PET-OMAD-S (machine-learned potential) run on Li3Pd2PtSc3Si3 (Imm2) finished: cell volume per atom = 14.5 Å3/atom
SevenNet-l3i5 (machine-learned potential) run on GaSb2Se (C2/m), initially C2/m finished: cell volume per atom = 34.5 Å3/atom
r²SCAN run on 9R-barium metasilicate, ε_biax = -0.75% in the (0001) plane finished: cell volume per atom = 11.7 Å3/atom
GGA-PBEsol run on Au6SnBi (Pmm2) finished: cell volume per atom = 19.7 Å3/atom
Stillinger-Weber (force field) run on CdS5SeZn5 (P3m1) finished: cell volume per atom = 21.1 Å3/atom
GGA-PBEsol run on Ca6SnSiO2 (P4/mmm), P4/mmm order with 33% unlike pairs finished: cell volume per atom = 21.1 Å3/atom
r²SCAN run on La2PSbY (Pmc2_1) finished: cell volume per atom = 28.8 Å3/atom
PET-MAD-S 1.6+D3(BJ) (machine-learned potential) run on C5FeO5 (C2/c) finished: cell volume per atom = 15.0 Å3/atom; vs experiment: volume 16.01 Å³/atom (diffraction)
GGA-PBEsol run on Hg4PbS5 (I4/mmm) finished: cell volume per atom = 21.4 Å3/atom
r²SCAN run on CHfSiW (R3m) finished: cell volume per atom = 14.2 Å3/atom
GGA-PBEsol run on Sr2PbO4 (P21/c) finished: cell volume per atom = 16.9 Å3/atom; vs experiment: Sr2PbO4 (Pbam): volume 15.47 Å³/atom (diffraction)
r²SCAN run on Cu3Rh2PtNi2 (Cm) finished: cell volume per atom = 12.5 Å3/atom